Compound & Space group & System & Functional & Result & measured \\
\hline
In3AlAs4 & R3m & -2.4% biaxial strain in the (0001) plane & r2SCAN+rVV10 & calculated electronic band gap 0.54 eV & - \\
lithium aluminium chloride & P-42c & - & DFT-PBE & cell volume per atom 27.8 Å³ per atom & LiAlCl4 (P21/c): volume = 24.63 Å³/atom (diffraction) \\
IrRh2 & P-3m1 & -2.4% biaxial strain in the (0001) plane, other dimensions held & PET-MAD-S 1.6 (machine-learned potential) & energy difference ΔE with respect to the unstrained lattice 35.62 meV per atom; mean biaxial stress (tension positive) -18.32 GPa & - \\
Ge7Sn & P3m1 & - & DFT-PBEsol & min. optical phonon freq. at Γ (imag. as negative) 39.02 cm-1 & - \\
chalcopyrite lithium indium ditelluride & I-42d & +1.5% biaxial strain in the (001) plane & DFT-PBE & cell length a 6.617 angstrom; lattice constant c 12.55 angstrom; D_calc 4.556 g/cm3; average distance from each atom to its closest neighbor 2.809 angstrom; minimum distance from In to its nearest neighbors 2.833 angstrom; longest In bond length in the first coordination shell 2.833 angstrom & unstrained LiInTe2 (chalcopyrite, I-42d): a = 6.398, c = 12.46 Å; unstrained LiInTe2 (tetragonal, I-42d): density = 4.87 g/cm³ \\
anatase hafnium dioxide & - & - & DFT-PBEsol & static dielectric constant ε0 12.8 & HfO2 (phase not stated): static permittivity = 25 (298 K) \\
anti-CdI2-type ditantalum carbide & - & -1.2% biaxial strain in the (0001) plane & DFT-PBEsol & cell volume per atom 13.4 Å³ per atom & unstrained Ta2C (P-3m1): volume = 13.77 Å³/atom (293 K, diffraction) \\
Mo4Re & C2/m & -0.5% biaxial strain in the (001) plane & DFT-PBEsol & longest Mo bond length in the first coordination shell 2.721 angstrom; strain perpendicular to the (001) plane 0.499 % & - \\